DFT results

* rhombohedral In2Al3AsBi4 in R3m, rhombohedral: PET-OMAD-S (machine-learned potential) (remark: without LO-TO splitting) top optical phonon 288 cm-1
* MgBi2O4 in C2/m: HISS calculated smallest direct gap 4.207 eV
* orthorhombic barium trisulfide in Aea2, orthorhombic: OFR2 calculated band gap 1.20 eV; vs measured: BaS3 (P-421m): band gap 2.51 eV (nanostructure, diffuse reflectance)
* monoclinic SnSi6C in Pm, monoclinic: r²SCAN+SOC volume 18.6 Å³/atom